mBEEF run on AgTl2AsTe2 (space group I-4m2, tetragonal) finished: N(E) within ~0.2 eV of E_F = 0.108 states/eV per atom
LAK run on ordered CdSnS0.5Se1.5 (space group P3m1, trigonal) finished: electron effective mass = 0.75 mₑ
HSE run on Zr4AuGe (space group I422, tetragonal) finished: K_0 = 125 GPa
GGA-PBEsol run on InPd (space group P63/mmc), on the lattice of InCu (remark: without LO-TO splitting) finished: highest-frequency Γ mode without LO–TO splitting = 360 cm⁻¹
GGA-PBEsol run on calcium metaniobate (CaNb2O6) (space group C2/m, monoclinic) finished: static k value = 16.1 [experimental value: CaNb2O6 (Pbcn): static permittivity 18.1 (powder, microwave dielectric measurement)]
optB88-vdW+U run on YOsGe3 (space group I4mm) finished: average volume per atom = 19.8 Å3/atom
r²SCAN run on CuAl (space group P2/m, monoclinic) finished: theoretical density = 5.699 g/cm³, mean NN distance = 2.545 Å, a-axis lattice constant = 4.342 Å, b-axis length = 2.744 Å, unit-cell parameter c = 6.643 Å, β (conventional cell) = 91.04 deg [experimental value: CuAl (η, C2/m): density 5.31 g/cm³]
HSE run on Y5Pb2O12 (space group C2/m, monoclinic) finished: formation energy = -2.56 eV atom⁻¹
r²SCAN+SOC run on TiNbAu (space group P4/nmm) finished: formation energy = -0.34 eV atom⁻¹
DFT-LDA run on AuBO2 (space group C2/c, monoclinic) (remark: doubtful: it relaxed to a cell whose proportions differ from the given one's by over 8%) finished: average volume per atom = 12.0 Å3/atom
GGA-PBEsol run on La2CuZnAl6 (space group P4mm, tetragonal) finished: formation energy = -0.46 eV atom⁻¹
GGA-PBEsol run on WNb2C3 (space group Amm2, orthorhombic), lattice parameters set to WMo2C3 values finished: calculated energy band gap = 0.00 eV
rVV10 run on Na2HOCl (space group P4mm) finished: electron effective mass = 0.42 mₑ
EAM (force field) run on CuAgAl10 (space group C2/m, monoclinic) finished: shear sound speed (polycrystalline) = 2.874 km s⁻¹, Debye temperature from elastic wave velocities = 379.4 K
PBEsol+SOC run on Sc2MnNi2Sn (space group P-3m1) finished: magnetization M = 0.63 μ_B/atom
HSE run on strontium nitride fluoride (Sr2NF) (space group R-3m, rhombohedral) finished: calculated min. direct gap = 2.685 eV